Simulation summary

At the r2SCAN+U+rVV10 level, Y2V2Si3O12 (space group I-42d, #122) shows a V/N of 11.3 Å3/atom.
At the DFT (r2SCAN) level, Ti25N26 (space group R-3m, #166) shows a V/N of 9.5 Å3/atom.
According to DFT (r2SCAN), MgHg2O2 (space group R-3m) has a V/N of 15.8 Å3/atom.
At the r2SCAN+U level, LaVO4 (space group I41/a, #88) shows a V/N of 13.5 Å3/atom. Experiment gives LaVO4 (P21/c) a volume of 13.90 Å³/atom (293 K, diffraction).
At the DFT (r2SCAN) level, TiWC2 (space group I41/amd) shows a V/N of 10.2 Å3/atom.
At the DFT (r2SCAN) level, Co3NiGe4 (space group Pm) shows a V/N of 13.1 Å3/atom.
According to DFT (r2SCAN), GaZr4Sn3Te2Se2 (space group P21/m, #11) has a V/N of 22.5 Å3/atom.
At the DFT (r2SCAN) level, IrSi2 (space group P-3m1, #164) shows a V/N of 16.4 Å3/atom.
According to DFT (r2SCAN), ordered Hf0.5Ti0.5Ru2Ge (space group R-3m, #166) has a V/N of 14.4 Å3/atom.
At the DFT (r2SCAN) level, ThN2 (space group C2/m, #12) shows a V/N of 15.8 Å3/atom.
At the r2SCAN+rVV10 level, Ac3BiS3 (space group R3c) shows a V/N of 29.1 Å3/atom.
At the r2SCAN+U level, Ba2CoO4 (space group P21/c, #14) shows a V/N of 17.0 Å3/atom. When it is measured, the volume is 16.64 Å³/atom (293 K, diffraction).
At the DFT (r2SCAN) level, RbMgBO3 (space group P213) shows a V/N of 13.9 Å3/atom.
According to DFT (r2SCAN), Tl2Zr2O7 (space group Fd-3m, #227) has a V/N of 13.4 Å3/atom.
According to DFT (r2SCAN), InBO3 (space group P-62c, #190) has a V/N of 11.2 Å3/atom. When InBO3 (R-3c) is measured, the volume is 10.36 Å³/atom (296 K, diffraction).
According to hybrid DFT (HSE06), Cs8Pb7SnO12 (space group Pm, #6) has a V/N of 29.5 Å3/atom.